Simulation summary

Calculations on La6Bi2AsTe3 [P-1] with r2SCAN meta-GGA yield a lattice constant a of 4.584 Å, a lattice constant b of 9.234 Å and a lattice constant c of 10.29 Å.

With r2SCAN meta-GGA, we obtain for V substituting for Cu in stannite Cu2CdSnSe4 [I-42m] (1 in 8) a lattice constant a of 5.898 Å, a lattice constant c of 11.51 Å, a mean distance from the doped site to its 4 nearest neighbours of 2.499 Å and a change in volume per atom of 1.878 %.

With r2SCAN meta-GGA, we obtain for a Cu atom occupying a Cd lattice site (site 1 of 2) in ZnCd<sub>2</sub>Te<sub>3</sub> [Cc] (1 in 12) a lattice constant a of 7.776 Å, a lattice constant b of 13.54 Å, a lattice constant c of 7.778 Å, a mean distance from the doped site to its 4 nearest neighbours of 2.603 Å and a change in volume per atom of -1.951 %.

With r2SCAN meta-GGA, we obtain for a Bi atom occupying a Ga lattice site (3-fold site) in FeGa<sub>3</sub> (iron trigallide) [P4<sub>2</sub>/mnm] (1 in 24) a lattice constant a of 6.228 Å, a lattice constant c of 6.535 Å, a mean distance from the doped site to its 3 nearest neighbours of 2.625 Å and a change in volume per atom of 2.004 %.

Calculations on ZrTe<sub>5</sub> (zirconium pentatelluride) [Cmcm] with r²SCAN+rVV10 yield a lattice constant a of 4.022 Å, a lattice constant b of 14.78 Å and a lattice constant c of 13.67 Å. As measured, it has a = 3.987, b = 14.53, c = 13.724 Å (on the paper's own axes).

With r2SCAN meta-GGA, we obtain for Zn<sub>3</sub>Mg<sub>3</sub>S<sub>4</sub>Te<sub>2</sub> [P3m1] a lattice constant a of 4.061 Å and a lattice constant c of 20.30 Å.

Calculations on Ca2Ga2O5 [Ima2] with r2SCAN meta-GGA yield a lattice constant a of 14.62 Å, a lattice constant b of 5.589 Å, a lattice constant c of 5.365 Å, a density of 4.539 g/cm³, a mean distance to the nearest neighbour of 1.979 Å and a mean distance from Ga to its 4 nearest neighbours of 1.904 Å.

Calculations on Re substituting for Ge in stannite Cu2ZnGeSe4 [I-42m] (1 in 4) with r2SCAN meta-GGA yield a lattice constant a of 5.593 Å, a lattice constant c of 11.13 Å, a mean distance from the doped site to its 4 nearest neighbours of 2.381 Å and a change in volume per atom of -0.011 %.

Calculations on AlSc<sub>7</sub>N<sub>8</sub> [Pmmm] with r2SCAN meta-GGA yield a lattice constant a of 3.147 Å, a lattice constant b of 6.291 Å and a lattice constant c of 8.908 Å.

Calculations on a Ga atom occupying an Al lattice site in Al<sub>4</sub>Cu<sub>3</sub>Ru [P4/mmm] (1 in 16) with r2SCAN meta-GGA yield a lattice constant a of 4.166 Å, a lattice constant c of 5.987 Å, a mean distance from the doped site to its 8 nearest neighbours of 2.572 Å and a change in volume per atom of 0.110 %.

Calculations on In2BAs3 [P3m1] with r2SCAN meta-GGA yield a lattice constant a of 4.028 Å and a lattice constant c of 20.09 Å.

With r2SCAN meta-GGA, we obtain for a Lu atom occupying a Nb lattice site in IrNb<sub>3</sub> [Pm-3n] (8.33% Lu) a lattice constant a of 5.178 Å, a mean distance from the doped site to its 14 nearest neighbours of 3.033 Å and a change in volume per atom of 1.690 %.

With r2SCAN meta-GGA, we obtain for NiPt<sub>2</sub>Co<sub>2</sub>Fe<sub>11</sub> [Pmm2] a lattice constant a of 4.098 Å, a lattice constant b of 5.831 Å and a lattice constant c of 8.239 Å.

With r2SCAN meta-GGA, we obtain for an Al atom occupying an In lattice site in InYb<sub>2</sub>Ge<sub>2</sub> [P4/mbm] (1 in 6) a lattice constant a of 7.202 Å, a lattice constant c of 4.307 Å, a mean distance from the doped site to its 4 nearest neighbours of 2.763 Å and a change in volume per atom of -1.219 %.

With DFT (PBEsol), we obtain for In<sub>2</sub>Li<sub>3</sub> [R-3m] a lattice constant a of 4.693 Å, a lattice constant c of 14.46 Å, a density of 4.526 g/cm³, a mean distance to the nearest neighbour of 2.816 Å and a shortest distance between two atoms of 2.768 Å. Experimentally, In2Li3 (R-3m) has a = 4.74, c = 14.7 Å (single crystal, single-crystal X-ray diffraction).

With r2SCAN meta-GGA, we obtain for AuSr<sub>8</sub>P<sub>5</sub> [I-4] a lattice constant a of 9.347 Å and a lattice constant c of 9.247 Å.

With HSE06 hybrid DFT, we obtain for NaBaSeF [P4/nmm] a lattice constant a of 4.426 Å, a lattice constant c of 9.940 Å, a density of 4.406 g/cm³, a mean distance to the nearest neighbour of 2.768 Å and a mean distance from Se to its 4 nearest neighbours of 2.879 Å.

With HSE06 hybrid DFT, we obtain for RbLiMoO<sub>4</sub> (rubidium lithium molybdate) [P6<sub>3</sub>] a lattice constant a of 5.582 Å, a lattice constant c of 9.577 Å, a density of 3.243 g/cm³, a mean distance to the nearest neighbour of 1.949 Å and a mean distance from Rb to its 3 nearest neighbours of 2.934 Å.

With r2SCAN meta-GGA, we obtain for a Hf atom occupying an Y lattice site (site 2 of 2) in h-yttrium indium oxide (1 in 6) a lattice constant a of 6.237 Å, a lattice constant c of 12.35 Å, a mean distance from the doped site to its 7 nearest neighbours of 2.196 Å and a change in volume per atom of -0.974 %.

Calculations on Ag4AlGa [Pmc21] with r2SCAN meta-GGA yield a lattice constant a of 3.013 Å, a lattice constant b of 9.508 Å, a lattice constant c of 6.990 Å, a density of 8.761 g/cm³, a mean distance to the nearest neighbour of 2.719 Å and a mean distance from Ag to its 12 nearest neighbours of 2.901 Å.

With r2SCAN meta-GGA, we obtain for an O atom occupying a N lattice site (next to 3 Ta and 3 W) in W<sub>3</sub>TaN<sub>4</sub> [P-6m2] (1 in 16) (remark: doubtful: the cells may differ in a second way, such as a distortion that only some of them made, so their differences needn't come from the stated change) a lattice constant a of 2.881 Å, a lattice constant c of 11.62 Å, a mean distance from the doped site to its 6 nearest neighbours of 2.301 Å and a change in volume per atom of 1.088 %.

With r2SCAN meta-GGA, we obtain for a Li atom occupying a Si lattice site in Ta<sub>2</sub>Si (ditantalum silicide) [I4/mcm] (1 in 8) a lattice constant a of 6.178 Å, a lattice constant c of 5.020 Å, a mean distance from the doped site to its 10 nearest neighbours of 2.591 Å and a change in volume per atom of -0.248 %.

Calculations on a Pb atom occupying a Si lattice site (9-fold site) in α-pentatantalum trisilicide (16.7% Pb) with r2SCAN meta-GGA yield a lattice constant a of 6.646 Å, a lattice constant c of 12.02 Å, a mean distance from the doped site to its 9 nearest neighbours of 2.754 Å and a change in volume per atom of 5.080 %.

Calculations on Ga substituting for In in Y6FeIn2 [P-62m] (1 in 6) with r2SCAN meta-GGA yield a lattice constant a of 8.547 Å, a lattice constant c of 3.952 Å, a mean distance from the doped site to its 9 nearest neighbours of 3.203 Å and a change in volume per atom of -1.127 %.